[r2SCAN+rVV10] AgCuZnSnSe4 in I-4: calculated band gap = 0.24 eV [lab value: AgCuZnSnSe4 (alloy, I-4): band gap = 1.12 eV (film)]
[r2SCAN meta-GGA] Sr3Au11 in Immm: formation energy = -0.56 eV per atom
[r2SCAN meta-GGA] LiCa3OsO6 in R-3c, (11-20) surface: surface energy = 1.12 J/m²
[r2SCAN meta-GGA] t-HfO2: mean surface energy of the equilibrium shape = 1.34 J/m², share of the equilibrium shape on its main form of face = 43 %, flatness of the equilibrium shape = 1.26, elongation of the equilibrium shape = 1, sphericity of the equilibrium shape = 0.909, formation energy of a 5 nm particle = -3.632 eV per atom
[r2SCAN, from the Fermi surface] ErCoSn in Pnma: mean plasma frequency = 1.53 eV
[r2SCAN meta-GGA] Ca5Sb2Te2 in C2/m: volume = 36.9 Å³ per atom
[r2SCAN meta-GGA] Ag3HfTe4(111) in P-43m: surface energy = 0.40 J/m²
[r2SCAN meta-GGA] CaIrO3 in Pnma: shear modulus = 71 GPa, Young's modulus = 191 GPa
[RPBE] Y3Zn11(123) in Immm: adsorption energy of OH by RPBE = -1.18 eV, adsorption energy of Cl by RPBE = -1.87 eV, adsorption energy of Cl less that of OH by RPBE = -0.689 eV
[optB86b-vdW] TiW2O8 in C2/m: net magnetic moment = 0.00 μB per atom
[DFT (PBEsol)] La2Al17 in R-3m: net magnetic moment = 0.00 μB per atom
[r2SCAN+rVV10] CuMg24Zn7Te32 in P-42m: shear modulus = 12 GPa, Young's modulus = 34 GPa
[the study of adsorption in HSE06+D4 (starting from r2SCAN's structures)] Nb2Si(112) in I4/mcm: adsorption energy of O by HSE06+D4 = -2.32 eV
[r2SCAN+rVV10] MgCuAs in Pnma: bulk modulus = 90 GPa
[r2SCAN meta-GGA] LiCa7Sn4Se16 in C2/m: density = 4.25 g/cm³, energy above competing phases = 77 meV/atom, cohesive energy = 3.84 eV/atom, states at Fermi level = 0.41 per eV per atom
[r2SCAN meta-GGA] Cu2Au3 in I4/mmm, (107) surface: surface energy = 1.07 J/m² [lab value: Cu0.4Au0.6 (alloy): mean surface energy = 0.91 J/m² (1123 K)]
[r2SCAN meta-GGA] Cu2AgSn in Fm-3m: density = 9.39 g/cm³, energy above competing phases = 100 meV/atom, cohesive energy = 3.38 eV/atom, states at Fermi level = 0.21 per eV per atom
[r2SCAN0] MgSc2O4 in Fd-3m: volume = 11.8 Å³ per atom
[r2SCAN+rVV10] Ga8Sb7As in F-43m: bulk modulus = 57 GPa
[HSE06 hybrid DFT] Mg4VO5 in I4/m: net magnetic moment = 0.00 μB per atom
[r2SCAN meta-GGA] Ba2NiScPO3 in P4/nmm: shear modulus = 48 GPa, Young's modulus = 123 GPa
[r2SCAN meta-GGA] NiZr12Sn3O32 in I-42m: bulk modulus = 225 GPa
[r2SCAN, against HSE06's band edges] Cu2CdSiS4 in Pmn21, interstitial P: defect's donor level, below the conduction-band bottom = 1.87 eV, defect's acceptor level, above the valence-band top = 1.52 eV, defect's deepest level, from the nearer band edge = 0.82 eV
[r2SCAN meta-GGA] Ce2Ni5C3 in P4/mbm: density = 7.57 g/cm³, energy above competing phases = -4 meV/atom, cohesive energy = 5.71 eV/atom, states at Fermi level = 0.72 per eV per atom